{"formula": "MnAl", "sg": "Pm-3m", "xc": "r2SCAN", "mean density of states in a window of roughly ±0.4 eV centred on EF [states/eV per atom]": 0.508, "spin polarization near the Fermi level [%]": -39.08, "maximum local spin moment [μ_B]": 3.377, "observed": "MnAl (τ, P4/mmm): ordered moment 1.94 μB (for Mn)"}
{"formula": "PdRh2Se4", "sg": "Fd-3m, no. 227", "xc": "HSE06", "mean density of states in a window of roughly ±0.4 eV centred on EF [states/eV per atom]": 0.394}
{"formula": "211 MAX phase Ti2AlC", "case": "vanadium incorporated on the Al sublattice, 1 in every 8 substituted", "xc": "HSE06", "mean density of states in a window of roughly ±0.4 eV centred on EF [states/eV per atom]": 0.336, "spin polarization near the Fermi level [%]": 4.93, "total spin moment per cell [μ_B]": 1.761, "maximum local spin moment [μ_B]": 2.333}
{"formula": "UPd2Al3", "sg": "P6/mmm", "case": "neutral Pd-on-U antisite, 36-atom cell", "xc": "LDA", "remark": "not the ground state", "mean density of states in a window of roughly ±0.4 eV centred on EF [states/eV per atom]": 1.283, "spin polarization near the Fermi level [%]": 57.60, "total spin moment per cell [μ_B]": 10.37, "maximum local spin moment [μ_B]": 1.916}
{"formula": "tetragonal perovskite SRO", "sg": "I4/mcm, no. 140", "xc": "LDA", "mean density of states in a window of roughly ±0.4 eV centred on EF [states/eV per atom]": 0.666, "spin polarization near the Fermi level [%]": -9.38, "maximum local spin moment [μ_B]": 0.942, "observed": "SrRuO3 (Pnma): ordered moment 1.4 μB (for Ru, at a low temperature, by neutron diffraction, on a powder)"}
{"formula": "TiHf2NbC4", "sg": "R3m, no. 160", "case": "neutral Hf-on-Nb antisite defect, 32 atoms/cell", "xc": "r2SCAN", "mean density of states in a window of roughly ±0.4 eV centred on EF [states/eV per atom]": 0.192}
{"formula": "Y2Cu2Te", "sg": "P-6m2, no. 187", "case": "Fe incorporated on the Cu sublattice (site 2 of 2), 1 in every 12 substituted", "xc": "GAM", "remark": "doubtful: the run may have ended in a false, metastable or unconverged electronic or spin state", "mean density of states in a window of roughly ±0.4 eV centred on EF [states/eV per atom]": 0.729, "total spin moment per cell [μ_B]": 0.001, "maximum local spin moment [μ_B]": 0.002}
{"formula": "MgLaSn6", "sg": "P4/mmm", "case": "neutral La vacancy, 32-atom cell", "xc": "PBEsol", "mean density of states in a window of roughly ±0.4 eV centred on EF [states/eV per atom]": 0.468}
{"formula": "3R-lithium titanium disulfide", "case": "Br incorporated on the S sublattice, 12.5% Br doping", "xc": "r2SCAN-L", "mean density of states in a window of roughly ±0.4 eV centred on EF [states/eV per atom]": 0.582}
{"formula": "Ba2CaAu", "sg": "P4/mmm, no. 123", "case": "neutral interstitial Ca, 32 atoms/cell", "xc": "HSE06", "mean density of states in a window of roughly ±0.4 eV centred on EF [states/eV per atom]": 0.845}
{"formula": "CaPd7", "sg": "Fm-3m, no. 225", "xc": "AM05", "mean density of states in a window of roughly ±0.4 eV centred on EF [states/eV per atom]": 1.188}
{"formula": "YSc7", "sg": "Fm-3m, no. 225", "case": "neutral O at an interstitial site, 32 atoms/cell", "xc": "HSE06", "mean density of states in a window of roughly ±0.4 eV centred on EF [states/eV per atom]": 1.312}
{"formula": "B2 IrAl", "sg": "Pm-3m", "case": "V substituting for Ir, 1 in 16", "xc": "AM05", "mean density of states in a window of roughly ±0.4 eV centred on EF [states/eV per atom]": 0.275, "spin polarization near the Fermi level [%]": -18.36, "total spin moment per cell [μ_B]": 2.964, "maximum local spin moment [μ_B]": 2.101}
{"formula": "ordered Hf2Sn0.5Ge0.5", "sg": "P4/mcc, no. 124", "xc": "PBEsol", "mean density of states in a window of roughly ±0.4 eV centred on EF [states/eV per atom]": 0.485}
{"formula": "HfPtSi", "sg": "P2_1/m, no. 11", "xc": "rev-vdW-DF2", "mean density of states in a window of roughly ±0.4 eV centred on EF [states/eV per atom]": 0.285}
{"formula": "TaV2Ru", "sg": "F-43m", "case": "neutral Ta vacancy, 32-atom cell", "xc": "r2SCAN+SOC", "mean density of states in a window of roughly ±0.4 eV centred on EF [states/eV per atom]": 0.863}
{"formula": "ordered ZrW0.5Mo0.5S4", "sg": "Pmm2, no. 25", "xc": "r2SCAN+SOC", "mean density of states in a window of roughly ±0.4 eV centred on EF [states/eV per atom]": 0.503}
{"formula": "B11 TiAu", "sg": "P4/nmm, no. 129", "case": "Ag incorporated on the Ti sublattice, 1 in every 16 substituted", "xc": "HSE06", "mean density of states in a window of roughly ±0.4 eV centred on EF [states/eV per atom]": 0.454}
{"formula": "Ti3IrRhIn3", "sg": "P-6, no. 174", "case": "neutral Rh-on-In antisite defect, 24 atoms/cell", "xc": "LDA+SOC", "mean density of states in a window of roughly ±0.4 eV centred on EF [states/eV per atom]": 0.704}
{"formula": "CoGa4Al", "sg": "I4/mcm, no. 140", "case": "neutral vacancy on the Ga sublattice, 24 atoms/cell", "xc": "r2SCAN", "mean density of states in a window of roughly ±0.4 eV centred on EF [states/eV per atom]": 0.367}
{"formula": "YAuAgAl", "sg": "F-43m, no. 216", "case": "neutral Ag-on-Al antisite defect, 32 atoms/cell", "xc": "MGGAC", "mean density of states in a window of roughly ±0.4 eV centred on EF [states/eV per atom]": 0.394}
{"formula": "Pd14ZnAs", "sg": "Amm2, no. 38", "case": "neutral Zn-on-Pd antisite defect (site 1 of 7), 32 atoms/cell", "xc": "r2SCAN", "mean density of states in a window of roughly ±0.4 eV centred on EF [states/eV per atom]": 0.961}
{"formula": "TiNbAl2", "sg": "P4/mmm, no. 123", "case": "Hf incorporated on the Nb sublattice, 1 in every 8 substituted", "xc": "optPBE-vdW", "mean density of states in a window of roughly ±0.4 eV centred on EF [states/eV per atom]": 0.659}
{"formula": "Mg2AgGeTe4", "sg": "I-42m", "case": "neutral Ag vacancy, 32-atom cell", "xc": "r2SCAN+D3(BJ)", "mean density of states in a window of roughly ±0.4 eV centred on EF [states/eV per atom]": 0.253}